Simulation summary

Crystal, Symmetry, Case, Method, Result, experiment
vacancy-ordered double perovskite rubidium hexachloropalladate, -, -, r2SCAN+rVV10, net magnetic moment 0.00 μB per atom, -
cubic Th₁₂Co₆Zn, Im3̄, -, r2SCAN meta-GGA, net magnetic moment 0.00 μB per atom, -
orthorhombic V₄TeS₈Br₄, Pmmn, -, r2SCAN+rVV10, formation energy -0.82 eV per atom, -
rhombohedral Cs₂Ta₃I₆Cl₃, R3̄, -, rev-vdW-DF2, calculated band gap 1.43 eV, -
LaPtSb, P63mc, -, DFT (PBE), formation energy -1.08 eV per atom, -
monoclinic RbLuHf₂O₆, P2₁/m, -, HSE06 hybrid DFT, calculated least direct gap 5.86 eV, -
rhombohedral Y₂InAs, R3̄m, no spin, r2SCAN meta-GGA, density 5.58 g/cm³; cohesive energy 4.50 eV/atom; states at Fermi level 0.405 per eV per atom, -
CaGaSiN3, Cc, -, HSE06 hybrid DFT, calculated band gap 4.81 eV, -
tetragonal Cs₃Ni₂I₇, I4/mmm, -, r2SCAN+rVV10, net magnetic moment 0.00 μB per atom, -
CoNiBe2, R-3m, -, r2SCAN meta-GGA, formation energy -0.35 eV per atom, -
LiCu4FeO8, F-43m, -, r2SCAN meta-GGA, net magnetic moment 0.21 μB per atom, -
orthorhombic bismuth(III) oxide (Bi₂O₃), Pnma, -, r2SCAN+rVV10, formation energy -1.30 eV per atom, "Bi2O3 (P21/c): formation enthalpy -570.7 kJ/mol, or -1.183 eV/atom (298 K, Kubaschewski thermochemical tables)"
rhombohedral manganese tribromide (MnBr₃), R3̄c, -, r2SCAN+rVV10, largest atomic moment 3.92 μB; magnetisation 0.46 T; size of the spin polarisation at Fermi level 100 %; lead of parallel spins over the best other order 32 meV per magnetic atom, -
monoclinic ArCsZnCl₃, P2₁, -, r2SCAN meta-GGA, calculated band gap 5.33 eV, -
CsMnCu3As2, P-3m1, -, r2SCAN+rVV10, volume 19.7 Å³ per atom, -
tetragonal CsBaCl₃, P4/nmm, -, HSE06 hybrid DFT, calculated band gap 6.50 eV, -